Simulation summary

Task: estimate the DFT (PBEsol) result for Ag₂SbAlSe₄ (I-4).
Answer: volume 26.9 Å³/atom

Q: What does HSE12s give for LaGa₃ intermetallic (Pmmn)?
A: The volume is 21.8 Å³/atom.

Q: What does MACE-MPA-0 (machine-learned potential) give for K₄Ba₄AsP₃ (P-43m)?
A: The volume is 37.4 Å³/atom.

Q: What does optPBE-vdW give for Co2P2SeS (P21)?
A: The volume is 14.3 Å³/atom.

Task: estimate the DFT (PBEsol) result for CrNi₂Ag intermetallic (P4/mmm) (at 5 GPa).
Answer: volume 11.8 Å³/atom

As measured, unstrained TiN (Fm-3m) has a volume of 9.49 Å³/atom (diffraction).
Task: estimate the r2SCAN-L result for rock-salt TiN (Fm-3m) (+1.2% biaxial strain in the (111) plane).
Answer: volume 9.7 Å³/atom

Q: What does DFT-LDA give for RbCa₄P₂As (P4/mmm)?
A: The volume is 32.1 Å³/atom.

Task: estimate the r2SCAN-L result for Zn₂CdTeO₆ (R3).
Answer: volume 11.8 Å³/atom

Q: What does HSEsol give for rubidium tin magnesium telluride (Rb₂SnMg₂Te₄) (C2/m)?
A: The volume is 35.2 Å³/atom.

As measured, PtS2 (P-3m1) at ambient pressure has a volume of 18.26 Å³/atom (diffraction).
Task: estimate the SCAN+rVV10 result for 1T-PtS₂ (at 3 GPa).
Answer: volume 17.1 Å³/atom

Task: estimate the HSE06 hybrid DFT result for Y3SeS2F3 (R32).
Answer: volume 17.2 Å³/atom

Task: estimate the optB88-vdW result for Ru₃Cu₂Al₅ intermetallic (P4/mmm).
Answer: volume 13.5 Å³/atom

Task: estimate the HSE06 hybrid DFT result for BaZn2Ni (R-3m).
Answer: volume 23.1 Å³/atom

Q: What does HISS+SOC give for potassium gold chloride (KAuCl₂) (P6₃/mmc)?
A: The volume is 38.5 Å³/atom.

Q: What does r2SCAN meta-GGA give for Ge5C (P3m1)?
A: The volume is 19.2 Å³/atom.

Q: What does r2SCAN-L give for zinc tin oxide (Zn₂SnO₄) (Cmmm)?
A: The volume is 11.9 Å³/atom.